First-principles data

formula	symmetry	system	experimental value	theory	calculated electronic band gap [eV]
Sr3Ta2TiO9	P-3m1	-	-	DFT-PBEsol	0.00
SrSnO3	Imma	-	SrSnO3 (perovskite, Pnma): optical gap 4.06 eV	WC	1.82
C4H16B5NO11	P1	-	-	HSE12	7.71
Ca2Li2STeF2	P4mm	-	-	DFT (LDA)	1.80
PbMoF6	P312	uniaxial strain ∥ [0001]: +1.5%	-	sX-LDA	2.13
RhZn13	C2/m	-	-	DFT-HSE06	0.00
Pb3SeO6	R-3	-	-	DD-r²SCANH	3.09
Ta2P2SO	P-1	-	-	DFT-HSE06	0.00
Rh	-	uniaxial strain ∥ [111]: -1.2%	unstrained Rh (Fm-3m): band gap 0 eV (a metal, no gap)	WC	0.00
MgNiC2	P4/nmm	-	-	PBEsol+DMFT	0.00
CdHg3Zn4Se8	P3m1	-	-	vdW-DF3-opt1	0.00
M'-type LuTaO4	-	ε_biax = +2% in the (100) plane	-	DFT-HSE06	5.80
Li6PO5I	F-43m	biaxially strained by +3% in the (001) plane, cell otherwise fixed	-	DD-PBE0	7.89
VPd3	Pm-3m	spins up-up-down-down	-	DFT-PBEsol	0.00
B20 RhSn	-	-	-	BEEF-vdW	0.00
Y4SiPTe2	Imma	-	-	DFT-HSE06	0.00
PtMoO4	P21212	-	-	DFT-r2SCAN	0.00
Bi2Te3	Fdd2	ε_biax = -1% in the (100) plane	unstrained Bi2Te3 (rhombohedral, R-3m): band gap 0.14 eV (ceramic, 300 K, FTIR optical absorption)	DFT-HSE06	0.55
BaSrCa4P2Bi2	I4mm	-	-	PBEsol+D3(BJ)	1.03
PtPdV6Si4	Pm	uniaxial strain ∥ [010]: -1%	-	HSE12s	0.00
Sc2Rh4ZnSn	R-3m	-	-	rev-vdW-DF2	0.00
Ti6NbAl5	Cmmm	ε_biax = +2.4% in the (010) plane	-	DFT-PBEsol	0.00
Zn2GeO4	I-42d	at 2.5 GPa	Zn2GeO4 (R-3) at ambient pressure: band gap 4.9 eV (300 K)	DFT-HSE06	3.94
BaF2	P4/nmm	-	BaF2 (phase not stated): band gap 10.75 eV (4.2 K, direct, from n = 1, 2 exciton series extrapolation, exciton series in ε2)	DFT-HSE06	8.48
CSe2	P42/mnm	initially P42/mnm	-	GW (G0W0@r²SCAN)	4.89
O	C2/m	at 3 GPa	-	HSE06+D3(BJ)	1.77
C12H12Br2Cl2CuN2	P-1	ε_biax = +1.5% in the (001) plane	-	N12-SX	2.96
Hg3SeTe2	C2	-	-	DFT-HSE06	0.79
Ni3Au	P63/mmc	in the Ni3In lattice	-	DFT-HSE06	0.00
C6H4BCl3N2Se	C2/m	at 6 GPa	-	DFT (LDA)	1.14
CrSe	P63/mmc	-	-	DFT-HSE06	0.00
MnAuSe4	P2/m	parallel (FM) spin order	-	HSE12s	0.00